monoclinic Cs₂ScAlTe₄ (C2, monoclinic)
functional: SOGGA11
remark: doubtful: it relaxed to a cell whose proportions differ from the given one's by over 8%; without LO-TO splitting
maximum zone-center phonon frequency (no LO-TO splitting): 330 cm⁻¹

CsK2Rb2F5 (C2/m), -3% uniaxial strain along [001]
functional: DFT-r2SCAN
remark: without LO-TO splitting
maximum zone-center phonon frequency (no LO-TO splitting): 248 cm⁻¹

InAl3P3Sb (Pmm2), -3% biaxial strain in the (001) plane
functional: PET-OMAD-S (machine-learned potential)
remark: without LO-TO splitting
maximum zone-center phonon frequency (no LO-TO splitting): 435 cm⁻¹

tetragonal TiPd₂ (I4/mmm, tetragonal), ε_[001] = -3%, uniaxial
functional: PET-MAD-S 1.6 (machine-learned potential)
remark: without LO-TO splitting
maximum zone-center phonon frequency (no LO-TO splitting): 222 cm⁻¹

rhombohedral FeCo₄ (R3̄m, rhombohedral), using the IrCo₄ cell parameters
functional: DFT-r2SCAN
remark: without LO-TO splitting
maximum zone-center phonon frequency (no LO-TO splitting): 276 cm⁻¹

monoclinic Sn₂Si₃Ge₃ (Pm, monoclinic), ε_[001] = -1%, uniaxial
functional: GFN1-xTB (tight binding)
remark: without LO-TO splitting
maximum zone-center phonon frequency (no LO-TO splitting): 374 cm⁻¹

monoclinic NaSbS (P2₁/m, monoclinic)
functional: DFT-PBEsol
remark: without LO-TO splitting
maximum zone-center phonon frequency (no LO-TO splitting): 365 cm⁻¹

hexagonal lanthanum(III) oxide
functional: DFT-PBEsol
remark: without LO-TO splitting
maximum zone-center phonon frequency (no LO-TO splitting): 439 cm⁻¹
lab value: highest zone-centre phonon = 408 cm⁻¹ (single crystal, Raman spectroscopy)